Within r2SCANh, USc6C6 (R-3) is found to have a calculated minimum direct energy gap of 0.87 eV, a mass per unit volume of 5.06 g cm⁻³ and a ΔE vs. competing phases of 28 meV/atom. CoAl2O4 spinel was studied in HSE06, where its calculated minimum direct energy gap equals 5.20 eV, its mass per unit volume equals 4.43 g cm⁻³ and its ΔE vs. competing phases equals -60 meV/atom. When it is measured, the density is 4370 kg/m³ (291 K). When CoAl2O4 (Fd-3m) is measured, the band gap is 3.9 eV (powder, nanostructure, diffuse reflectance). Li4GeSe4 (Pnma) was studied in HSE06, where its calculated minimum direct energy gap equals 2.74 eV and its calculated band gap with SOC equals 2.47 eV. Sr4SbTe2Br (I4/mmm) was studied in HSE06, where its calculated minimum direct energy gap equals 1.73 eV and its calculated band gap with SOC equals 1.56 eV. Zr2CO2 (P-3m1) was studied in r2SCAN, where its calculated minimum direct energy gap equals 1.81 eV. Cu2CdSiSe2S2 (C2) was studied in HSE06, where its calculated minimum direct energy gap equals 1.88 eV and its calculated band gap with SOC equals 1.85 eV. gamma-GaSe was studied in HSE06, where its calculated minimum direct energy gap equals 1.61 eV. Measurements on GaSe (R3m) find a band gap of 2.0 eV. Mg3HgTe8 (R-3) was studied in HSE06, where its calculated minimum direct energy gap equals 1.61 eV and its calculated band gap with SOC equals 0.54 eV. Within optB86b-vdW, Lu3O3(OH)Se (R-3m) is found to have a calculated minimum direct energy gap of 1.76 eV. MnBe2P2 (Pnnm) was studied in HSE06, where its calculated minimum direct energy gap equals 0.84 eV. SrCa4O4(O2) (I4/mmm) was studied in HSE06, where its calculated minimum direct energy gap equals 4.30 eV and its calculated band gap with SOC equals 4.28 eV. Within r2SCAN, bastnäsite-(La) (La(CO3)F) is found to have a calculated minimum direct energy gap of 4.89 eV. CaHf4O9 (P-1) was studied in HSE06, where its calculated minimum direct energy gap equals 6.23 eV. Within r2SCANh, Mg3SeS2 (Cc) is found to have a calculated minimum direct energy gap of 4.31 eV, a calculated band gap with SOC of 4.25 eV, a mass per unit volume of 2.52 g cm⁻³ and a ΔE vs. competing phases of 28 meV/atom. Within HSE06, Be2GeSiAs4 (P21) is found to have a calculated minimum direct energy gap of 1.54 eV. Within HSE06, β-Ge3N4 (P63/m) is found to have a calculated minimum direct energy gap of 3.74 eV and a mass per unit volume of 5.29 g cm⁻³. In experiments on Ge3N4 (hexagonal), the density is 5.25 g/cm³ (powder, 298 K).